FeSi-type CrSi was studied in PBEsol, where its mean atomic volume equals 11.8 Å³ per atom. Measurements on it find a volume of 12.33 Å³/atom (diffraction). Within SevenNet-l3i5 (machine-learned potential), ordered Hf<sub>0.5</sub>Zr<sub>0.5</sub>SiO<sub>4</sub> (I-4m2) ((001) biaxial strain, ε = +4.5%) is found to have a mean atomic volume of 11.9 Å³ per atom. PdAuSn<sub>2</sub> (P-3m1) (ε_[0001] = +1.5%, uniaxial) was studied in rSCAN, where its DOS within ~0.2 eV of E<sub>F</sub> equals 0.344 states/eV per atom and its average Fermi velocity equals 9.701 10⁵ m/s. MnCo<sub>2</sub>Ga (Fm-3m) (with the lattice vectors of MnCo<sub>2</sub>Sb) was studied in r2SCAN, where its DOS within ~0.2 eV of E<sub>F</sub> equals 1.085 states/eV per atom, its average Fermi velocity equals 2.658 10⁵ m/s, its near-E<sub>F</sub> spin polarization equals -57.30 % and its maximum local spin moment equals 3.471 μB. Measurements on unstrained MnCo2Ga (L21, Fm-3m) find an ordered moment of 3 μB (for Mn). A sheet of HfTe2 was studied in LDA, where its electron work function equals 4.97 eV. Within PBEsol, Ni<sub>3</sub>Zn<sub>3</sub>GaPb (Amm2) is found to have an E<sub>f</sub> of 0.02 eV per atom. Within SevenNet-l3i5 (machine-learned potential), ordered Mg<sub>0.5</sub>Zn<sub>0.5</sub>Te (R3m) is found to have a mean atomic volume of 32.1 Å³ per atom. Fe<sub>2</sub>CoPtNi<sub>4</sub> (Pmmm) ([100], [010] shear strain component = +2.25%) was studied in EAM (force field), where its E(ε) − E(0) equals 1.829 meV atom⁻¹ and its tangential stress equals 2.296 GPa. Within PBE, TiOF<sub>2</sub> (P4/mmm) (at p = 3 GPa) is found to have a computed direct gap E<sub>g</sub>,dir of 2.212 eV. CaCdO<sub>2</sub> (P4/mmm) was studied in PBEsol, where its computed bandgap energy equals 0.39 eV. Experimentally, Cd0.5Ca0.5O (alloy, Fm-3m) has an optical gap of 2.83 eV. CsBiSeTe (Pmm2) was studied in PBE, where its mean atomic volume equals 51.7 Å³ per atom. ordered Cd<sub>0.5</sub>Hg<sub>0.5</sub>S (P3m1) (with the lattice vectors of CdHgSe<sub>2</sub>) was studied in rev-vdW-DF2, where its computed bandgap energy equals 0.00 eV. Within r2SCAN, a sheet of SnSiS2Se2 (+1.5% biaxial strain in its plane) (remark: doubtful) is found to have a conduction band minimum below the vacuum level of 5.86 eV. Within MACE-MPA-0 (machine-learned potential), Ni<sub>7</sub>Al<sub>2</sub>Ge<sub>2</sub> (P-6m2) is found to have a single-crystal elastic constant C44 of 46.51 GPa. Within LDA, Ba<sub>3</sub>SrTa<sub>2</sub>O<sub>9</sub> (P-3m1) ((11-20) biaxial strain, ε = +2%) is found to have a computed bandgap energy of 3.32 eV. Within MS2, Ba<sub>2</sub>Bi<sub>2</sub>O<sub>5</sub> (P2<sub>1</sub>/c) is found to have a computed direct gap E<sub>g</sub>,dir of 2.140 eV. Within LDA, VMoS<sub>2</sub>Se<sub>2</sub> (P-6m2) ((0001) biaxial strain, ε = +2.4%) is found to have a DOS within ~0.2 eV of E<sub>F</sub> of 0.395 states/eV per atom, a near-E<sub>F</sub> spin polarization of -14.42 % and a maximum local spin moment of 0.585 μB. Pb6Cd2S3Se5 (Pm) was studied in PBEsol, where its E<sub>f</sub> equals -0.51 eV per atom. Within PBEsol, sudburyite (PdSb) (relaxed from P63/mmc) is found to have an E<sub>f</sub> of -0.46 eV per atom. Within MACE-MPA-0 (machine-learned potential), CoPt2NiSi4 (Pm) is found to have a compression modulus of 176 GPa. Within PBE, Mn6RuPtN2 (P4/mmm) (remark: doubtful) is found to have a cell parameter a of 3.882 Å, a c-axis length of 7.754 Å, a ρ<sub>calc</sub> of 9.292 g/cm3 and an average nearest-neighbor distance of 2.091 Å. PtZn3Se3Te (P4/mmm) was studied in PET-OMat-S (machine-learned potential), where its mean atomic volume equals 20.1 Å³ per atom. HfSi<sub>4</sub>C<sub>3</sub>Ge<sub>2</sub> (I-4m2) (ε_[001] = -3%, uniaxial) was studied in PBEsol, where its mean atomic volume equals 14.8 Å³ per atom. Within LDA, ordered K<sub>3</sub>OBr<sub>0.5</sub>I<sub>0.5</sub> (P4/mmm) is found to have a m<sub>e</sub>* of 0.31 mₑ. beta-ZnP<sub>2</sub>O<sub>6</sub> (ε_[100] = +2%, uniaxial) was studied in PBEsol, where its cell parameter a equals 7.833 Å, its b equals 7.631 Å, its c-axis length equals 16.37 Å, its ρ<sub>calc</sub> equals 3.034 g/cm3, its average nearest-neighbor distance equals 1.564 Å and its shortest center-to-vertex distance in the O coordination polyhedron equals 1.490 Å. In the lab, ZnP2O6 (Cc) shows a = 7.635, b = 7.608, c = 16.335 Å (single crystal, 293 K, single-crystal X-ray diffraction, on the paper's own axes). In the lab, unstrained ZnP2O6 (amorphous) shows a density of 2.88 g/cm³ (melt-quenched glass). LaAg<sub>2</sub> (P6/mmm) was studied in CHGNet 0.3.0 (machine-learned potential), where its mean atomic volume equals 25.3 Å³ per atom. wurtzite InP (P63mc) was studied in PBE, where its E<sub>f</sub> equals -0.23 eV per atom. In experiments on InP (F-43m), the formation enthalpy is -75 kJ/mol (298 K, thermochemical tables). Within r2SCAN, cementite (Fe3C) (Pnma) (+2% uniaxial strain along [001]) is found to have a DOS within ~0.4 eV of E<sub>F</sub> of 0.628 states/eV per atom, a near-E<sub>F</sub> spin polarization of -46.81 % and a maximum local spin moment of 2.428 μB. In<sub>4</sub>BAlAs<sub>5</sub>P (Cm) was studied in PET-OMat-S (machine-learned potential), where its G<sub>VRH</sub> equals 30.71 GPa, its Young's modulus (Voigt–Reuss–Hill average) equals 78.39 GPa, its Poisson's ratio (Voigt–Reuss–Hill average) equals 0.276, its calculated Vickers hardness (empirical relation) equals 4.638 GPa, its longitudinal sound speed in the polycrystalline material equals 4.461 km s⁻¹ and its polycrystalline transverse sound velocity equals 2.481 km s⁻¹. Al4PAs3 (Pmm2) (on the lattice of Ga4PAs3) was studied in GFN1-xTB (tight binding), where its compression modulus equals 38 GPa. NbZrO4 (P-4m2) (+1.5% biaxial strain in the (100) plane) was studied in PBE, where its mean atomic volume equals 11.4 Å³ per atom. PbGeO<sub>2</sub> (P4/nmm) was studied in LDA, where its m<sub>e</sub>* equals 0.36 mₑ.